At the r2SCAN+rVV10 level, FeB-type LaCu shows an elastic shear modulus of 14 GPa and an elastic modulus of 39 GPa.
At the r2SCAN+U level, Li3UO4 (I4/mmm) shows an elastic shear modulus of 69 GPa and an elastic modulus of 170 GPa.
According to r2SCAN, Ti3NbC2 (#166) has an elastic shear modulus of 41 GPa and an elastic modulus of 114 GPa.
At the r2SCAN+rVV10 level, La7In3 (#71) shows an elastic shear modulus of 21 GPa and an elastic modulus of 53 GPa.
According to r2SCAN, BaZnAsF (#129) has an elastic shear modulus of 31 GPa and an elastic modulus of 79 GPa.
According to r2SCAN, pentacopper silicide (#189) has an elastic shear modulus of 48 GPa and an elastic modulus of 130 GPa.
At the r2SCAN+U level, sodium manganese orthosilicate (#7) shows an elastic shear modulus of 30 GPa and an elastic modulus of 80 GPa.
According to r2SCAN+rVV10, NaZn2GaSe4 (I-42m) has an elastic shear modulus of 17 GPa and an elastic modulus of 46 GPa.
At the r2SCAN level, silver rhodanide (#160) shows an elastic shear modulus of 5 GPa and an elastic modulus of 14 GPa.
According to r2SCAN+rVV10, KCuTe2 (P4/nmm) has an elastic shear modulus of 14 GPa and an elastic modulus of 36 GPa.
According to r2SCAN+rVV10, Y3SiN2 (#194) has an elastic shear modulus of 86 GPa and an elastic modulus of 211 GPa.
At the r2SCAN level, NaBa2InO4 (P4/mmm) shows an elastic shear modulus of 18 GPa and an elastic modulus of 50 GPa.
According to r2SCAN, M'-type yttrium orthotantalate has an elastic shear modulus of 76 GPa and an elastic modulus of 197 GPa. As measured, YTaO4 (P2/c) has a Young's modulus of 182 GPa (film, nanoindentation).
According to r2SCAN, Bi2Ir2O7 (Fd-3m) has an elastic shear modulus of 90 GPa and an elastic modulus of 235 GPa.
At the r2SCAN level, magnesium zirconium trioxide (#148) shows an elastic shear modulus of 77 GPa and an elastic modulus of 198 GPa.
According to r2SCAN+rVV10, Zr3Si (#86) has an elastic shear modulus of 60 GPa and an elastic modulus of 153 GPa.
At the r2SCAN level, Rh2UO6 (#136) shows an elastic shear modulus of 66 GPa and an elastic modulus of 180 GPa.
According to r2SCAN, BaSrAuGe3 (#69) has an elastic shear modulus of 37 GPa and an elastic modulus of 92 GPa.
At the r2SCAN level, RhSiTe (#61) shows an elastic shear modulus of 84 GPa and an elastic modulus of 206 GPa.
At the r2SCAN level, B20 rhenium monosilicide shows an elastic shear modulus of 99 GPa and an elastic modulus of 265 GPa.
At the r2SCAN level, Sm8HfPd7Sb16 (I-4m2) shows an elastic shear modulus of 32 GPa and an elastic modulus of 83 GPa.
According to r2SCAN+U, 12R-Rb2LiFeF6 has an elastic shear modulus of 25 GPa and an elastic modulus of 64 GPa.
At the r2SCAN+rVV10 level, Sc4GaS6 (#63) shows an elastic shear modulus of 38 GPa and an elastic modulus of 94 GPa.
At the r2SCAN+U level, Ca8Fe5Al3O20 (P1) shows an elastic shear modulus of 72 GPa and an elastic modulus of 184 GPa.
At the r2SCAN+rVV10 level, Ca2TiO4 (#139) shows an elastic shear modulus of 93 GPa and an elastic modulus of 234 GPa.
At the r2SCAN level, B2 nickel monoaluminide (#221) shows an elastic shear modulus of 85 GPa and an elastic modulus of 220 GPa. In experiments on it, the shear modulus is 76 GPa and the Young's modulus is 206 GPa (B2).
At the r2SCAN+rVV10 level, RbSbSe2 (P-1) shows an elastic shear modulus of 11 GPa and an elastic modulus of 27 GPa.
At the r2SCAN level, Pu2B3C2 (#65) shows an elastic shear modulus of 84 GPa and an elastic modulus of 211 GPa.
At the r2SCAN level, MnFe5Al6 (C2/m) shows an elastic shear modulus of 84 GPa and an elastic modulus of 201 GPa.
According to PBEsol, Mo5B6 (#65) has an elastic shear modulus of 203 GPa and an elastic modulus of 506 GPa.
According to r2SCAN+D4, Ta4TeSe (P4mm) has an elastic shear modulus of 33 GPa and an elastic modulus of 86 GPa.
According to r2SCAN+D4, TaTeS (P21/m) has an elastic shear modulus of 19 GPa and an elastic modulus of 48 GPa.